We ran r²SCAN on a 2D sheet of ordered PbSnI3.5Br0.5 (+1% biaxial strain in its plane) (remark: doubtful) and found that its electron affinity is 4.0 eV.
We ran rigid-ion Morse (force field) on cubic SrTiO3 (+1% uniaxial strain along [001]) and found that its energy relative to the unstrained structure is 0.625 meV per atom and its σ_uniaxial (tensile > 0) is 1.642 GPa.
When BaMn4O8 in R-3m is calculated with PBE, the mean density of states in a window of roughly ±0.4 eV centred on EF is 0.432 states/eV per atom, the spin polarisation of the electronic states near the Fermi level is -96.36 % and the maximum atom-resolved spin moment is 2.144 Bohr magnetons.
When a 2D sheet of ordered WSe1.5Te0.5 (-2% biaxial strain in its plane) is calculated with Stillinger-Weber (force field), the energy relative to the unstrained structure is 11.78 meV per atom and the mean in-plane 2D stress (positive = tensile) is -3.025 N/m.
We ran PBEsol+D3(BJ) on Mg2SnSiO6 in R3 (+3% biaxial strain in the (0001) plane, other dimensions held) and found that its energy relative to the unstrained structure is 25.79 meV per atom and its avg. in-plane stress (+ = tension) is 13.26 GPa.
We ran r²SCAN on Sr2Ca2As2O in Cmm2 (+2% biaxial strain in the (100) plane) and found that its average electron effective mass is 0.32 m0.
When TiVO4 in Cmmm is calculated with RPBE, the net spin moment is 0.2 μB/atom.
We ran r²SCAN on LiBiTe2 in R-3m and found that its stiffness matrix element C33 is 48.63 GPa, its stiffness matrix element C44 is 16.65 GPa, its Poisson's ratio νH in the Hill approximation is 0.252, its polycrystalline longitudinal sound velocity is 2.959 km s⁻¹, its speed of sound (shear waves, polycrystal) is 1.703 km s⁻¹ and its θD from elastic constants is 181.4 K.
We ran SevenNet-l3i5+D3(BJ) (machine-learned potential) on CdBe3S2Se2 in P3m1 (at 8 GPa) and found that its atomic volume is 16 Å³/atom.
When a sheet of MnFePBr is calculated with LDA (remark: doubtful), the WF is 5.4 eV.
When beta-Si3N4 is calculated with PBE (remark: doubtful: it includes the strain energy of another functional's geometry), the formation enthalpy is -1.0 eV per atom. Experiment gives Si3N4 (P63/m) a formation enthalpy of -828 kJ/mol (powder, 298.15 K, fluorine combustion calorimetry).
We ran WC on Li2HOI in Pnma and found that its calculated direct band gap is 4.297 eV.
When TiSi2O6 in C2 (-1% biaxial strain in the (100) plane) is calculated with HSE06+D3(BJ)-ATM, the calculated direct band gap is 6.155 eV.
When spinel MgIn2Se4 is calculated with LDA, the atomic volume is 25 Å³/atom.
We ran GW (G0W0@PBE) on ordered In0.5Ga0.5P in P3m1 (+2% uniaxial strain along [0001], other dimensions held) and found that its calculated direct band gap is 1.166 eV. When unstrained In0.5Ga0.5P (alloy, F-43m) is measured, the band gap is 1.9 eV (295 K).
When ZrVN2 in Pmm2 (on the lattice of NbVN2) is calculated with PBEsol, the mean density of states in a window of roughly ±0.2 eV centred on EF is 0.665 states/eV per atom and the Fermi-surface average of vF is 2.474 10⁵ m/s.
We ran SevenNet-l3i5 (machine-learned potential) on WRuIr2O8 in Pmmm (-3% biaxial strain in the (001) plane) and found that its energy relative to the unstrained structure is 35.77 meV per atom and its avg. in-plane stress (+ = tension) is -18.21 GPa.
When Fe5Co2Pd2Pt in Amm2 is calculated with SevenNet-0 (machine-learned potential), the formation enthalpy is 0.0 eV per atom.
We ran PBEsol on ordered Si0.5Sn0.375Ge0.125 in P-43m and found that its atomic volume is 25 Å³/atom.
We ran PBE on In2WO6 in P42/mnm (+2% biaxial strain in the (001) plane) and found that its energy relative to the unstrained structure is 8.529 meV per atom and its avg. in-plane stress (+ = tension) is 5.221 GPa.
We ran PBE on MgSnO3 in Pm-3m and found that its compression modulus is 154 GPa.
When ScLuO3 in R-3c is calculated with PBE, the unit cell dimension a is 5.646 Å, the cell length c is 14.59 Å, the ρ_calc is 6.627 g/cm3 and the mean distance to the closest neighbouring atom is 2.024 Å.
When HfZrO4 in P21/c is calculated with PET-OMAD-S (machine-learned potential), the E − E(Pban) is 31.16 meV per atom.
We ran revPBE on NaAgSe in P4/nmm and found that its formation enthalpy is -0.7 eV per atom.
We ran LDA on Co2C in Pnnm (+1.5% shear strain between [001] and [010]) and found that its mean density of states in a window of roughly ±0.2 eV centred on EF is 0.883 states/eV per atom, its energy relative to the unstrained structure is 0.647 meV per atom and its shear stress σs is 1.578 GPa.
We ran GW (G0W0@PBE) on ordered W0.5Mo0.5SeTe in P3m1 (-2.4% uniaxial strain along [1-100]) (remark: doubtful) and found that its calculated direct band gap is 1.788 eV.
When Ta2CSi in R-3m is calculated with PBE, the formation enthalpy is -0.4 eV per atom.
When ordered ZrBr2.5Cl1.5 in P1 (+1.2% biaxial strain in the (010) plane) is calculated with GLLB-SC (remark: doubtful), the hole effective mass (harmonic mean over directions) is 1.857 m0.
When Ta3SbO10 in Pm (-0.8% uniaxial strain along [100]) is calculated with PBEsol, the atomic volume is 16 Å³/atom.
When zinc blende GaN in F-43m is calculated with GW (G0W0@PBEsol), the calculated direct band gap is 2.621 eV. Experiment gives it a band gap of 3.23 eV (cubic, 300 K).
When CoAg in P2/m is calculated with MACE-MPA-0 (machine-learned potential), the G_VRH is 45.28 GPa, the Hill-averaged Young's modulus is 121.5 GPa, the Poisson's ratio νH in the Hill approximation is 0.342, the polycrystalline longitudinal sound velocity is 4.451 km s⁻¹, the speed of sound (shear waves, polycrystal) is 2.184 km s⁻¹ and the θD from elastic constants is 298.8 K.
We ran PBE on AuAg2Sn in Ama2 (remark: doubtful: it includes the strain energy of another functional's geometry) and found that its formation enthalpy is 0.0 eV per atom.